Simulation summary

When HfMo2S8 (P-3m1, no. 164) is calculated with GLLB-SC, the directionally averaged hole effective mass (harmonic mean) is 0.756 m₀. When A15 Cr3Pt (Pm-3n) (at 10 GPa) is calculated with MN15-L, the electronic density of states near the Fermi level (within about 0.2 eV) is 1.274 states/eV per atom. When BFe (Pnma, no. 62) is calculated with PBEsol, the V/N is 7.7 Å^3/atom. Experimentally, it has a volume of 8.23 Å³/atom (300 K, diffraction). When F3InK (R3, no. 146) is calculated with PBEsol, the static εr is 10.5. We ran r²SCAN on FeNb8 (Fmmm, no. 69) (at 4 GPa) and found that its longest Fe–neighbour distance in the first coordination sphere is 2.749 Å and its relative volume variation is -2.087 %. We ran PBEsol on Al2AuPd (Fm-3m, no. 225) and found that its electronic density of states near the Fermi level (within about 0.4 eV) is 0.216 states/eV per atom and its structural energy difference relative to the P-3m1 form is -109.7 meV per atom. When SeSn (P21/m, no. 11) is calculated with rVV10, the V/N is 28.5 Å^3/atom. Experiment gives SeSn (Fm-3m) a volume of 27.27 Å³/atom (diffraction). We ran HSEsol on AgNiTi4 (P4/mmm, no. 123) (under biaxial strain of +2% in the (110) plane) and found that its V/N is 15.6 Å^3/atom. We ran r²SCAN on CoSc2Ta (Imm2, no. 44) and found that its computed band gap is 0.00 eV. When Xe (Fm-3m) is calculated with LDA, the computed band gap is 5.84 eV. Experimentally, Xe (solid, Fm-3m) has a band gap of 9.33 eV. When Ga2Mo (P6222, no. 180) (under biaxial strain of +0.75% in the (0001) plane) is calculated with r²SCAN, the out-of-plane strain ε⊥ for the (0001) orientation is -0.290 %. When BaCdO2 (P3121) is calculated with PBEsol, the electron effective mass m* is 0.40 m₀.